Calculated properties

HSE06@PBE gives Y2PF3 (No. 65) (at 6 GPa) a calculated direct band gap of 1.873 eV.

As measured, MgGeO3 (Pbca) has an optical gap of 5.68 eV (polycrystal, 295 K, diffuse reflectance). HSE06@PBE gives clinopyroxene MgGeO3 a calculated direct band gap of 4.642 eV.

GLLB-SC gives AlGaAs2 (No. 156) a calculated direct band gap of 1.509 eV.

When PbFCl (P4/nmm) is measured, the band gap is 5.2 eV (single crystal, reflection spectroscopy). GW (G₀W₀@LDA) gives matlockite PbFCl a calculated direct band gap of 5.527 eV.